DFT results

According to HSE06, monoclinic Al2GaYN4 (Cm, no. 8) has a computed smallest direct gap of 3.939 eV.
As measured, BN (hexagonal (h-BN), P63/mmc) has a smallest direct gap of 6.45 eV (film, doped, 300 K, photocurrent excitation spectroscopy). At the GW (G0W0 from LDA) level, w-BN (+2% uniaxial strain along [0001], other dimensions held) shows a computed smallest direct gap of 9.953 eV.
According to r²SCAN, monoclinic Ir2LiNaO4 (P2/m, no. 10) has a computed smallest direct gap of 1.835 eV.
Experiment gives Ga0.75Al0.25N (alloy, P63mc) a band gap of 3.95 eV (film, 106 nm, 300 K, spectroscopic ellipsometry). According to GW (G0W0 from PBEsol), cubic ordered Ga0.75Al0.25N (P-43m, no. 215) (+1% uniaxial strain along [111]) has a computed smallest direct gap of 3.283 eV.